Simulation summary

Q: What does HSE06 give for trigonal Cl1 Ge2 In1 S1 [P3m1]?
A: The computed least direct gap is 1.19 eV.

Task: estimate the HSE06+D3 result for hexagonal Mo1 Se4 W1 [P-6m2].
Answer: computed least direct gap 1.86 eV, computed band gap with spin-orbit coupling 1.06 eV, density 8.74 g/cm³ and energy above competing phases 1 meV/atom
When Mo0.5W0.5Se2 (monolayer, P63/mmc) is measured, the optical gap is 1.65 eV (monolayer, 12 K, photoluminescence). When Mo1 Se4 W1 (alloy, P63/mmc) is measured, the smallest direct gap is 1.56 eV (optical absorption at room temperature).